Simulation summary

crystal, space group, case, expt., theory, remark, result
orthorhombic mercuric fluoride, Pnma, under uniaxial strain of +1% in the [100] direction, -, HSE06, -, first-shell F bond distance (max.) 2.488 Å; average transverse strain -0.679 %
tetragonal CoKO2, P4/nmm, "biaxial ε∥ = -2%, (001) plane", unstrained CoKO2 (P4/nmm): volume 14.36 Å³/atom (diffraction), HSE06, not the ground state, volume per atom 14.2 Å^3/atom
orthorhombic Hf2InNb, Cmmm, -, -, LDA (VWN), -, electronic density of states near the Fermi level (within about 0.4 eV) 1.008 states/eV per atom
TaGa2Al3, P-4m2, -, -, r2SCAN, -, ΔHf -0.13 eV/atom